First-principles data

When TaW3 [No. 40] is calculated with DFT (PBEsol), the volume is 16.3 Å³ per atom. When ordered Hf0.75Zr0.25O2 [No. 38] (uniaxially strained by +3% along [001]) is calculated with MACE-MPA-0 (machine-learned potential), the volume is 11.7 Å³ per atom. We ran Tersoff (force field) on ordered Ge0.25Si0.75 [No. 160] (biaxially strained by +4.5% in the (0001) plane) and found that its volume is 22.1 Å³ per atom. When antiperovskite La3InN [Pm-3m] (at 1 GPa) is calculated with DFT (PBE), the volume is 26.8 Å³ per atom. In the lab, La3InN (Pm-3m) at ambient pressure shows a volume of 26.96 Å³/atom (diffraction).